Simulation summary

r2SCAN run on VHfZrNbO8 (I-4) finished: formation energy per atom = -3.25 eV per atom
r2SCAN run on Si5C3Ge2 (I-4m2), ε_[001] = +2.4%, uniaxial finished: density of states within about 0.2 eV of the Fermi energy = 0.215 states/eV per atom
PBE0@PBE run on SnGeSe2, two-dimensional (2D) nanosheet finished: calculated band gap = 1.87 eV
SevenNet-0 (machine-learned potential) run on InGa2AlO6 (R3) finished: K_0 = 185 GPa
r2SCAN run on TaNbSb2O10 (Pm) finished: calculated band gap = 1.94 eV
WC run on Pt2Si (I4/mmm), +3.6% biaxial strain in the (110) plane finished: density of states within about 0.2 eV of the Fermi energy = 0.272 states/eV per atom, Fermi velocity averaged over the Fermi surface = 10.06 10⁵ m/s, E_strain = 51.88 meV per atom, ⟨σ_∥⟩ (tension positive) = 13.99 GPa
r2SCAN run on CoPt4Ni3 (P4mm) finished: calculated band gap = 0.00 eV
GW (G₀W₀@PBE) run on BaLaScO4 (I4mm) finished: calculated band gap = 4.70 eV
PBEsol run on Pb3Hg2Se5 (C2/m) finished: cell volume per atom = 26.1 Å³ per atom
PBEsol run on manganese monosulfide (P6_3/mmc) finished: maximum local spin moment = 2.838 Bohr magnetons [experiment: MnS (α, Fm-3m): ordered moment 5 μB (for Mn, low temperature, neutron diffraction)]
rigid-ion Morse (force field) run on TiSi3O8 (C2/m) finished: cell volume per atom = 8.9 Å³ per atom
GW (G₀W₀@PBE) run on silver nitrite (Imm2), [100] axis strained by +2.4%, remaining dimensions unchanged finished: calculated E_g^dir = 3.718 eV
PET-MAD-S 1.6 (machine-learned potential) run on cesium hexachlorogermanate (Fm-3m), ε_biax = -2.25% in the (001) plane finished: E_strain = 2.232 meV per atom, ⟨σ_∥⟩ (tension positive) = -0.531 GPa
PBE run on Sc2In2AlGaN6 (Pm), -0.5% biaxial strain in the (010) plane finished: E_strain = 0.792 meV per atom, ⟨σ_∥⟩ (tension positive) = -2.084 GPa
PET-OMAD-S (machine-learned potential) run on NiAs-type PtSb, ε_biax = +1% in the (0001) plane finished: E_strain = 2.390 meV per atom, ⟨σ_∥⟩ (tension positive) = 1.862 GPa
LDA run on InB3N2As2 (Imm2) finished: formation energy per atom = 0.24 eV per atom
PET-OMAD-S (machine-learned potential) run on Au2PbPSb (Amm2), ε_[010] = +1.2%, uniaxial finished: cell volume per atom = 25.3 Å³ per atom
PET-OMat-S (machine-learned potential) run on germanium(IV) fluoride, two-dimensional (2D) nanosheet (remark: without LO-TO splitting) finished: highest Γ-point phonon frequency = 783 cm^-1
r2SCAN run on YLuAl2O6 (P-3m1) finished: formation energy per atom = -3.58 eV per atom
r2SCAN+D3(BJ) run on zirconium germanate (Cmmm) finished: K_0 = 234 GPa [experiment: ZrGeO4 (I41/a): bulk modulus 238 GPa]
rev-vdW-DF2 run on chromium ditelluride (Pa-3) finished: net spin moment = 0.80 μB/atom [experiment: CrTe2 (P-3m1): saturation moment per atom 0.7 μB (magnetisation)]
PBEsol run on HfWTi2O8 (Pmmm), ε_biax = +2.4% in the (001) plane finished: unit-cell edge length a = 3.089 Å, lattice constant b = 6.760 Å, lattice constant c = 6.658 Å, ρ = 7.000 g cm⁻³, average nearest-neighbor distance = 2.011 Å, minimum first-shell distance around W = 1.988 Å
BLYP+D3(BJ) run on Na4H3F (P4/mmm), +0.75% [110]/[001] shear strain finished: E_strain = 0.058 meV per atom, shear stress τ = 0.204 GPa
PBEsol run on Bi2Sb2SeTe5, two-dimensional (2D) nanosheet, +3% uniaxial strain along the shortest lattice vector, other dimensions fixed finished: ionization potential = 5.25 eV